DFT results

We ran AM05 on brannerite-type CdV2O6 in C2/m (+1% biaxial strain in the (010) plane) and found that its harmonic average of the effective mass of holes over crystal directions is 1.150 m_0, its energy relative to the unstrained structure is 0.976 meV/atom and its average in-plane normal stress (+ tensile, − compressive) is 1.276 GPa.

We ran MACE-MPA-0 (machine-learned potential) on LaBiAl2O6 in P4/nbm and found that its ΔH$_{f}$ is -2.8 eV/atom.

When GaInO$_{3}$ in R3c (+1.5% biaxial strain in the (0001) plane) is calculated with HSE06@PBE, the calculated band gap is 3.1 eV. In experiments on unstrained GaInO3 (β-Ga2O3 type, C2/m), the band gap is 3.3 eV (approximate).

When AgCrS$_{2}$ in R3m (+1% uniaxial strain along [0001]) is calculated with DFT-PBE, the net spin moment is 0.8 Bohr magnetons per atom.

When ordered BaZr$_{0.5}$Ti$_{0.5}$O$_{3}$ in P4/mmm is calculated with DFT (LDA) (remark: without LO-TO splitting), the ω$_{max}$(Γ) is 727 cm⁻¹.

When Mo3W5N8 in Cm is calculated with DFT (LDA), the calculated band gap is 0.0 eV.

When ClMg$_{2}$N in R$\bar{3}$m (+4.5% shear strain between [11-20] and [1-100]) is calculated with DFT-PBEsol, the mean NN distance is 2.260 Å, the shortest Mg–neighbor distance in the first coordination shell is 2.112 Å and the longest Mg–neighbour distance in the first coordination sphere is 2.182 Å.

When GeO$_{8}$Si$_{2}$W in C2/m (+0.5% uniaxial strain along [010]) is calculated with DFT-PBE, the atomic volume is 10 Å³ per atom.

We ran DFT-r2SCAN on Ga$_{3}$PSb$_{2}$ in Imm2 (-3.6% biaxial strain in the (010) plane, other dimensions held) (remark: without LO-TO splitting) and found that its ω$_{max}$(Γ) is 380 cm⁻¹.

When chalcopyrite NaPN2 in I-42d is calculated with DFT-PBE, the electron band mass is 0.95 m_0.

We ran DFT-PBEsol on NiAs-type CrSb in P63/mmc and found that its a-axis length is 3.945 Å, its length of lattice vector c is 5.726 Å, its density is 7.476 g/cm³, its mean NN distance is 2.690 Å, its shortest Sb–neighbor distance in the first coordination shell is 2.690 Å and its longest Sb–neighbour distance in the first coordination sphere is 2.690 Å. As measured, it has a = 4.11, c = 5.46 Å (NiAs type) and a density of 7.11 g/cm³.

When MgO$_{2}$Sr in Pnma is calculated with DFT-PBE, the atomic volume is 14 Å³ per atom.

We ran DFT-PBEsol on a 2D slab of Al$_{2}$BN$_{3}$ (-1% biaxial strain in its plane) and found that its EA is 2.0 eV.

We ran DFT-PBE on a 2D slab of FeNbS$_{4}$ (remark: not the ground state) and found that its mean NN distance is 2.337 Å, its thickness d from the bottommost to the topmost atom is 3.033 Å, its a-axis length is 3.338 Å, its cell parameter along the b axis is 5.516 Å and its Fe-site bond length averaged over the 6 nearest neighbours is 2.317 Å.

We ran DFT-PBEsol on CsI$_{3}$Mn in P6$_{3}$/mmc and found that its maximum local spin moment is 4.318 μB. Experimentally, CsI3Mn (P63/mmc) has an ordered moment of 3.7 μB (powder, for Mn, neutron diffraction).

We ran DFT-PBEsol on ordered Sc$_{0.5}$Al$_{0.25}$In$_{0.25}$N in Fmmm and found that its density is 5.467 g/cm³, its mean NN distance is 2.176 Å, its a-axis length is 6.249 Å, its cell parameter along the b axis is 8.937 Å and its length of lattice vector c is 12.52 Å.

We ran rSCAN on ordered Ta$_{0.5}$Nb$_{0.5}$As in Imm2 and found that its ΔH$_{f}$ is -0.7 eV/atom.

We ran PET-OMat-S (machine-learned potential) on B$_{3}$Co$_{4}$ in C2/c (-1.5% uniaxial strain along [010]) and found that its energy relative to the unstrained structure is 1.529 meV/atom and its uniaxial stress σ (positive in tension) is -3.956 GPa.

We ran vdW-DF-cx on rock-salt RbH in Fm-3m and found that its harmonic average of the effective mass of holes over crystal directions is 0.899 m_0.

When MgZnSSe in P3m1 (+3% biaxial strain in the (0001) plane) is calculated with DFT-PBEsol, the harmonic average of the effective mass of holes over crystal directions is 0.395 m_0.

We ran PBE+D3 on wurtzite AlAs and found that its C$_{33}$ is 151.1 GPa, its C$_{44}$ is 31.38 GPa, its Poisson's ratio (Voigt–Reuss–Hill average) is 0.269, its Vickers hardness H$_{V}$ from an empirical formula is 5.856 GPa, its longitudinal sound velocity v$_{l}$ (polycrystalline) is 5.794 km s⁻¹ and its polycrystalline shear wave velocity is 3.259 km s⁻¹. When AlAs (F-43m) is measured, the longitudinal speed of sound is 5.7 km/s (approximate, derived from GaAs/AlAs superlattice line frequencies with elastic model, along growth axis, Raman folded acoustic phonons). When AlAs (sphalerite, F-43m) is measured, the microindentation hardness is 5 GPa (50 g load). When AlAs (zincblende, F-43m) is measured, the Poisson's ratio is 0.3.

We ran DFT-PBE on LaO$_{6}$RbZr$_{2}$ in Amm2 (+2.4% biaxial strain in the (001) plane, other dimensions held) and found that its mean NN distance is 2.216 Å, its shortest Zr–neighbor distance in the first coordination shell is 2.080 Å and its longest Zr–neighbour distance in the first coordination sphere is 2.200 Å.

When AsLi$_{2}$NbO$_{6}$ in R3 is calculated with DFT-PBEsol, the atomic volume is 10 Å³ per atom.

We ran DFT-PBE on As$_{2}$Nb in C2/m (started as C2) and found that its shortest Nb–X distance (X any atom) is 2.679 Å.